First-principles data

technetium fluoride (TcF6) [R-3, rhombohedral], under 4 GPa pressure by r2SCAN+D3(BJ) -> a-axis length 4.659 angstrom, volumetric mass density 4.359 g/cm3, ⟨dNN⟩ 1.820 angstrom, shortest Tc nearest-neighbour distance 1.820 angstrom, maximum first-shell Tc–neighbour separation r_max 1.820 angstrom; vs expt.: TcF6 (Im-3m) at ambient pressure: density = 3 g/cm³
iron yttrium oxide (Fe2YO) [Imma, orthorhombic], -1% strain applied along the [010] axis by DFT (r2SCAN) -> mean density of states in a window of roughly ±0.2 eV centred on EF 0.632 states/eV per atom, DOS spin polarization near EF 22.39 %, largest local magnetic moment (spin contribution) 2.180 Bohr magnetons
chalcopyrite MgSiN2 [I-42d, tetragonal], +2.4% isotropic strain within the (001) plane by DFT-PBEsol -> ε⊥ (normal to the (001) plane) -3.961 %
La4SiGeBr4 [P2/m, monoclinic], +1.2% shear, axes [100] and [010] by EV93 (remark: doubtful) -> hole effective mass (harmonic mean over directions) 1.008 m_e
strontium cadmium antimonide (Sr2CdSb2) [Cmc2_1, orthorhombic] by DFT-PBEsol -> calculated energy band gap 0.60 eV
nickel lithium phosphide (Ni5LiP) [P4/mmm, tetragonal], +3% strain applied along the [110] axis by DFT (r2SCAN) -> avg. transverse strain εT -0.967 %
Rb2Pb2AsP [R3m, rhombohedral] by SevenNet-l3i5 (machine-learned potential) -> isotropic shear modulus μ (Hill approximation) 7.12 GPa, polycrystalline Young's modulus (Hill) 19.07 GPa, second-order elastic constant C11 35.94 GPa, second-order elastic constant C12 15.31 GPa, second-order elastic constant C13 11.65 GPa, second-order elastic constant C33 29.55 GPa
Mg6S2SeTe3 [P3m1, trigonal] by r2SCANh -> calculated energy band gap 2.67 eV
K2SnSeTe [P2_1/m, monoclinic] by r2SCAN50 (remark: doubtful) -> photon energy at which the absorption coefficient reaches 10 μm⁻¹ 3.420 eV, R at 589 nm 15.91 %
strontium zirconium niobium oxide (Sr2ZrNbO6) [C2/m, monoclinic] by SevenNet-0 (machine-learned potential) -> lowest zone-center optical phonon frequency (negative if imaginary) 64.86 cm-1
RbBrF [I4/mmm, tetragonal] by DFT (LDA) -> hole effective mass (harmonic mean over directions) 2.170 m_e
YMnFeGe2 [I-4m2] by DFT-PBEsol -> a-axis length 3.888 angstrom, unit-cell edge length c 10.47 angstrom, volumetric mass density 7.237 g/cm3, ⟨dNN⟩ 2.496 angstrom, shortest Fe nearest-neighbour distance 2.363 angstrom, maximum first-shell Fe–neighbour separation r_max 2.363 angstrom
intermetallic NiCu2 [Cmmm, orthorhombic], at the lattice parameters of NiAu2 by SCAN+rVV10 -> calculated energy band gap 0.00 eV
SrGeF [R-3m, rhombohedral] by DFT (r2SCAN) -> electron effective mass 0.09 m_e
Ag2SiS3 [P2_1/c, monoclinic] by DFT-PBEsol -> hole effective mass (harmonic mean over directions) 1.619 m_e
intermetallic V3Cr4 [R-3, rhombohedral], under 2.5 GPa pressure by DFT (r2SCAN) -> mean atomic volume 11.9 Å3/atom
iron nickel germanide (FeNi6Ge) [P4/mmm, tetragonal], +1.6% strain applied along the [001] axis by SCAN -> mean density of states in a window of roughly ±0.2 eV centred on EF 0.561 states/eV per atom, DOS spin polarization near EF -50.80 %, largest local magnetic moment (spin contribution) 3.214 Bohr magnetons
SnAsTe3 [P2_1/m, monoclinic] by DFT (r2SCAN) -> mean atomic volume 32.2 Å3/atom
NiAs-type BaO, -1.6% isotropic strain within the (11-20) plane by hybrid DFT (HSE06) -> photon energy at which the absorption coefficient reaches 10 μm⁻¹ 5.136 eV, R at 589 nm 10.96 %, RI at 589 nm 1.990, optical constant k at λ = 589 nm 0.000, RI at 193 nm 2.442, optical constant k at λ = 193 nm 0.828; vs expt.: unstrained BaO (cubic, Fm-3m): refractive index = 1.9841 (single crystal, at 589 nm, 298 K)
zinc tin chloride (ZnSnCl6) [R-3, rhombohedral] by DFT (r2SCAN) -> isotropic shear modulus μ (Hill approximation) 19.19 GPa, polycrystalline Young's modulus (Hill) 48.19 GPa, second-order elastic constant C11 51.35 GPa, second-order elastic constant C12 14.78 GPa, second-order elastic constant C13 23.97 GPa
intermetallic Ni2Au3CuSn6 [P-31m, trigonal], +1% isotropic strain within the (0001) plane by MS2 (remark: doubtful: the average over energy may be far from the value at the Fermi level itself, and can even change the other way) -> mean density of states in a window of roughly ±0.4 eV centred on EF 0.412 states/eV per atom
intermetallic Ca2CoZn2 [Immm, orthorhombic] by PET-OMat-S (machine-learned potential) -> lowest zone-center optical phonon frequency (negative if imaginary) 48.81 cm-1
gadolinium silicide (Gd3Si2) [P4/mbm, tetragonal] by rev-vdW-DF2+U -> magnetic moment 4.49 μB/atom
Cd3SnSi2O8 [C2/m, monoclinic] by Hartree-Fock -> photon energy at which the absorption coefficient reaches 10 μm⁻¹ 9.468 eV, R at 589 nm 5.600 %, RI at 589 nm 1.620, optical constant k at λ = 589 nm 0.000, RI at 193 nm 1.727, optical constant k at λ = 193 nm 0.000
C4N5S3 [P-1, triclinic], -2% strain applied along the [010] axis by r2SCAN+D3(BJ) -> calculated energy band gap 0.00 eV
MnAgCu2 [R-3m] by DFT-PBEsol -> mean density of states in a window of roughly ±0.4 eV centred on EF 0.434 states/eV per atom, largest local magnetic moment (spin contribution) 3.677 Bohr magnetons
Zn2GeO4 [R-3] by PET-OMAD-S+D3(BJ) (machine-learned potential) (remark: without LO-TO splitting) -> highest Γ-point phonon frequency 779 cm-1; vs expt.: highest zone-centre phonon = 802 cm⁻¹ (micro-Raman)
PdRu6Sn4 [P3m1] by AM05+SOC -> mean density of states in a window of roughly ±0.4 eV centred on EF 1.008 states/eV per atom, largest local magnetic moment (spin contribution) 0.072 Bohr magnetons, largest single-atom μ_orb (magnitude) 0.002 Bohr magnetons
chromium bismuth telluride (CrBi4Te7) [C2/m, monoclinic], +1.6% equibiaxial strain in (010), other strain components zero by DFT (r2SCAN) -> mean density of states in a window of roughly ±0.4 eV centred on EF 0.170 states/eV per atom, DOS spin polarization near EF 84.61 %, largest local magnetic moment (spin contribution) 3.853 Bohr magnetons, ΔE vs. the undeformed cell 2.798 meV per atom, average in-plane stress (tensile positive) 0.770 GPa
BiF3 [Cmcm] by GW (G0W0@HSE06) -> calculated lowest direct band-gap energy E_dir 7.596 eV, median energy of optical transitions 10.98 eV
ordered Sr0.5Ca0.5O [R-3m, rhombohedral] by hybrid DFT (HSE06) -> calculated energy band gap 4.93 eV
intermetallic MoPt2Co [Cmcm, orthorhombic], at the lattice parameters of MoRh2Co by DFT-PBEsol -> mean density of states in a window of roughly ±0.2 eV centred on EF 1.004 states/eV per atom, DOS spin polarization near EF -16.54 %, largest local magnetic moment (spin contribution) 0.555 Bohr magnetons